DFT results

According to MACE-MPA-0+D3(BJ) (machine-learned potential), Li2TaVO6 (R-3) has a VRH shear modulus G of 99.86 GPa, a Young's modulus (Voigt–Reuss–Hill average) of 246.6 GPa, a single-crystal elastic constant C11 of 291.8 GPa, a single-crystal elastic constant C12 of 74.40 GPa, a single-crystal elastic constant C13 of 100.8 GPa and a single-crystal elastic constant C33 of 258.8 GPa.
According to EAM (force field), Ag (Fm-3m) has a VRH shear modulus G of 29.82 GPa, a Young's modulus (Voigt–Reuss–Hill average) of 81.67 GPa, a single-crystal elastic constant C11 of 124.7 GPa, a single-crystal elastic constant C12 of 93.76 GPa and a single-crystal elastic constant C44 of 46.22 GPa. As measured, it has a shear modulus of 28 GPa (fcc), a Young's modulus of 76 GPa (fcc, 293 K), a C11 of 124 GPa (A1, single crystal, 298 K, adiabatic), a C12 of 89.7 GPa (fcc, single crystal, 298 K) and a C44 of 46.12 GPa (single crystal, 293 K, adiabatic).
According to PET-MAD-S 1.6 (machine-learned potential), Sn7Si (P-43m) has a VRH shear modulus G of 20.10 GPa, a Young's modulus (Voigt–Reuss–Hill average) of 52.08 GPa, a single-crystal elastic constant C11 of 60.42 GPa, a single-crystal elastic constant C12 of 33.37 GPa, a single-crystal elastic constant C44 of 26.22 GPa and a Poisson's ratio ν$_H$ in the Hill approximation of 0.295.
At the PET-MAD-S 1.6 (machine-learned potential) level, W$_2$Mo$_2$BP (P2$_1$) shows a VRH shear modulus G of 130.0 GPa, a Young's modulus (Voigt–Reuss–Hill average) of 334.7 GPa, a Poisson's ratio ν$_H$ in the Hill approximation of 0.287, a speed of sound (longitudinal, polycrystalline) of 6.060 km/s, a transverse acoustic velocity v$_T$ in polycrystalline form of 3.311 km/s and a Debye temperature from elastic wave velocities of 455.8 K.
According to PET-OMat-S (machine-learned potential), InCrO$_3$ (R3c) has a VRH shear modulus G of 85.74 GPa, a Young's modulus (Voigt–Reuss–Hill average) of 219.8 GPa, a single-crystal elastic constant C11 of 305.9 GPa, a single-crystal elastic constant C12 of 129.8 GPa, a single-crystal elastic constant C13 of 109.1 GPa and a single-crystal elastic constant C33 of 225.7 GPa.
According to MACE-MPA-0 (machine-learned potential), Ba$_2$SrPBi (P4/mmm) has a VRH shear modulus G of 13.38 GPa, a Young's modulus (Voigt–Reuss–Hill average) of 34.93 GPa, a single-crystal elastic constant C11 of 48.53 GPa, a single-crystal elastic constant C12 of 16.71 GPa, a single-crystal elastic constant C13 of 19.88 GPa and a single-crystal elastic constant C33 of 61.51 GPa.
According to PET-MAD-S 1.6+D3(BJ) (machine-learned potential), WZ gallium arsenide has a VRH shear modulus G of 40.93 GPa, a Young's modulus (Voigt–Reuss–Hill average) of 101.8 GPa, a single-crystal elastic constant C11 of 126.3 GPa, a single-crystal elastic constant C12 of 42.71 GPa, a single-crystal elastic constant C13 of 27.34 GPa and a single-crystal elastic constant C33 of 147.5 GPa. When GaAs (F-43m) is measured, the shear modulus is 46.6 GPa and the Young's modulus is 124 GPa.
At the MACE-MPA-0 (machine-learned potential) level, LiCuSn (P63/mmc) shows a VRH shear modulus G of 19.46 GPa, a Young's modulus (Voigt–Reuss–Hill average) of 52.64 GPa, a Poisson's ratio ν$_H$ in the Hill approximation of 0.352, a speed of sound (longitudinal, polycrystalline) of 3.744 km/s, a transverse acoustic velocity v$_T$ in polycrystalline form of 1.788 km/s and a Debye temperature from elastic wave velocities of 231.9 K.
At the SevenNet-l3i5 (machine-learned potential) level, Hf$_2$Zr$_3$Ti$_3$N$_8$ (P2/m) shows a VRH shear modulus G of 124.6 GPa and a Young's modulus (Voigt–Reuss–Hill average) of 320.6 GPa.
According to GFN1-xTB (tight binding), anatase titanium dioxide (I4$_1$/amd) has a VRH shear modulus G of 41.17 GPa, a Young's modulus (Voigt–Reuss–Hill average) of 111.4 GPa, an energy relative to the P3121 phase of -49.98 meV/atom, a Poisson's ratio ν$_H$ in the Hill approximation of 0.353 and a speed of sound (longitudinal, polycrystalline) of 6.454 km/s. In experiments on TiO2 (P42/mnm), the Poisson's ratio is 0.276 (Hill average of measured elastic constants). In experiments on TiO2 (phase not stated), the shear modulus is 113 GPa (polycrystal, 298 K) and the Young's modulus is 282 GPa (bulk). In experiments on TiO2 (rutile, P42/mnm), the longitudinal speed of sound is 9.27 km/s (polycrystal).
According to MACE-MPA-0 (machine-learned potential), NbTa3Co8 (P3m1) has a VRH shear modulus G of 68.74 GPa, a Young's modulus (Voigt–Reuss–Hill average) of 186.7 GPa, a single-crystal elastic constant C11 of 334.5 GPa, a single-crystal elastic constant C12 of 174.1 GPa, a single-crystal elastic constant C13 of 165.0 GPa and a single-crystal elastic constant C33 of 301.8 GPa.
At the PET-OMat-S (machine-learned potential) level, CdHgZnTe$_3$ (Cc) shows a VRH shear modulus G of 15.64 GPa, a Young's modulus (Voigt–Reuss–Hill average) of 41.03 GPa, a maximum zone-centre vibrational frequency of the computational cell of 163.9 cm^-1, an E$_{rel}$ (reference: Cm ordering, 71% unlike pairs) of -0.057 meV/atom, a Poisson's ratio ν$_H$ in the Hill approximation of 0.312 and a speed of sound (longitudinal, polycrystalline) of 3.042 km/s.
According to PBE, LiH (Fm-3m) has a VRH shear modulus G of 43.58 GPa, a Young's modulus (Voigt–Reuss–Hill average) of 92.67 GPa, a single-crystal elastic constant C11 of 82.01 GPa, a single-crystal elastic constant C12 of 12.04 GPa and a single-crystal elastic constant C44 of 50.48 GPa. In experiments on it, the shear modulus is 35.9 GPa (polycrystal, 298 K, 6Li isotope, ultrasound), the Young's modulus is 77.6 GPa (powder, ultrasonic pulse-echo), the C11 is 67.5 GPa (NaCl type, single crystal, 298 K, 7Li isotope, ultrasonic), the C12 is 15.4 GPa (single crystal, 298 K, 7Li isotope, adiabatic) and the C44 is 45.9 GPa (single crystal, 298 K, 7Li isotope, adiabatic).
According to PBEsol, full-Heusler VFe$_2$Al has a VRH shear modulus G of 148.2 GPa, a Young's modulus (Voigt–Reuss–Hill average) of 368.6 GPa, a single-crystal elastic constant C11 of 444.4 GPa, a single-crystal elastic constant C12 of 136.6 GPa, a single-crystal elastic constant C44 of 144.6 GPa and a Poisson's ratio ν$_H$ in the Hill approximation of 0.243.
According to rigid-ion Morse (force field), α-PbO2-type GeO2 (Pbcn) has a VRH shear modulus G of 139.8 GPa, a Young's modulus (Voigt–Reuss–Hill average) of 359.2 GPa, a Poisson's ratio ν$_H$ in the Hill approximation of 0.284, a speed of sound (longitudinal, polycrystalline) of 8.656 km/s, a transverse acoustic velocity v$_T$ in polycrystalline form of 4.750 km/s and a Debye temperature from elastic wave velocities of 748.5 K. In experiments on GeO2 (amorphous), the Poisson's ratio is 0.192, the longitudinal speed of sound is 3.61 km/s (290 K), the transverse speed of sound is 2.21 km/s (290 K) and the Debye temperature is 307 K (from elastic constants, sound velocities). In experiments on GeO2 (amorphous, glass), the Young's modulus is 43.3 GPa. In experiments on GeO2 (amorphous, vitreous), the shear modulus is 18.1 GPa (298 K).
According to PBEsol+D3, wurtzite BeSe (P63mc) has a VRH shear modulus G of 52.95 GPa, a Young's modulus (Voigt–Reuss–Hill average) of 130.8 GPa, a ΔE relative to the ZB phase of 3.78 meV/atom, a Poisson's ratio ν$_H$ in the Hill approximation of 0.235 and a speed of sound (longitudinal, polycrystalline) of 5.905 km/s.
According to SevenNet-0 (machine-learned potential), MnNi$_2$Sb (P6$_3$/mmc) has a VRH shear modulus G of 4.92 GPa, a Young's modulus (Voigt–Reuss–Hill average) of 14.55 GPa, a single-crystal elastic constant C11 of 149.8 GPa, a single-crystal elastic constant C12 of 147.6 GPa, a single-crystal elastic constant C13 of 95.68 GPa and a single-crystal elastic constant C33 of 125.6 GPa.
At the SevenNet-l3i5 (machine-learned potential) level, Ca$_5$OSe$_4$ (I4/mmm) shows a VRH shear modulus G of 28.91 GPa, a Young's modulus (Voigt–Reuss–Hill average) of 72.33 GPa, a single-crystal elastic constant C11 of 85.58 GPa, a single-crystal elastic constant C12 of 36.39 GPa, a single-crystal elastic constant C13 of 23.74 GPa and a single-crystal elastic constant C33 of 97.07 GPa.
According to LDA, aluminum arsenide has a VRH shear modulus G of 41.17 GPa, a Young's modulus (Voigt–Reuss–Hill average) of 104.5 GPa, a single-crystal elastic constant C11 of 112.7 GPa, a single-crystal elastic constant C12 of 57.09 GPa and a single-crystal elastic constant C44 of 53.55 GPa. Experimentally, it has a shear modulus of 42.4 GPa, a Young's modulus of 116 GPa, a C11 of 119.3 GPa (zinc blende, 300 K), a C12 of 57.2 GPa (zinc blende, 300 K) and a C44 of 59.9 GPa (zinc blende, 77 K).
According to PET-OMat-S (machine-learned potential), Ba2La2MnO6 (I4/mmm) has a VRH shear modulus G of 50.30 GPa, a Young's modulus (Voigt–Reuss–Hill average) of 123.6 GPa, a single-crystal elastic constant C11 of 158.4 GPa, a single-crystal elastic constant C12 of 35.05 GPa, a single-crystal elastic constant C13 of 47.76 GPa and a single-crystal elastic constant C33 of 110.5 GPa.
According to PET-OMat-S (machine-learned potential), KPtS$_6$I (P$\bar{3}$1c) has a VRH shear modulus G of 7.97 GPa, a Young's modulus (Voigt–Reuss–Hill average) of 20.99 GPa, a maximum zone-centre vibrational frequency of the computational cell of 347.4 cm^-1 and an energy relative to the P312 ordering of 0.065 meV/atom.
According to SevenNet-0 (machine-learned potential), WTiSi2 (Pmc21) has a VRH shear modulus G of 51.97 GPa, a Young's modulus (Voigt–Reuss–Hill average) of 143.3 GPa, a Poisson's ratio ν$_H$ in the Hill approximation of 0.379, a speed of sound (longitudinal, polycrystalline) of 5.690 km/s, a transverse acoustic velocity v$_T$ in polycrystalline form of 2.512 km/s and a Debye temperature from elastic wave velocities of 346.1 K.
According to PBE, sperrylite (platinum diarsenide) has a VRH shear modulus G of 82.32 GPa, a Young's modulus (Voigt–Reuss–Hill average) of 205.4 GPa, a single-crystal elastic constant C11 of 288.9 GPa, a single-crystal elastic constant C12 of 58.80 GPa, a single-crystal elastic constant C44 of 65.62 GPa and a Poisson's ratio ν$_H$ in the Hill approximation of 0.247.
According to PET-OMAD-S (machine-learned potential), CuCoTiO$_4$ (Imma) has a VRH shear modulus G of 55.59 GPa, a Young's modulus (Voigt–Reuss–Hill average) of 151.8 GPa, a Poisson's ratio ν$_H$ in the Hill approximation of 0.365, a speed of sound (longitudinal, polycrystalline) of 6.801 km/s, a transverse acoustic velocity v$_T$ in polycrystalline form of 3.134 km/s and a Debye temperature from elastic wave velocities of 490.9 K.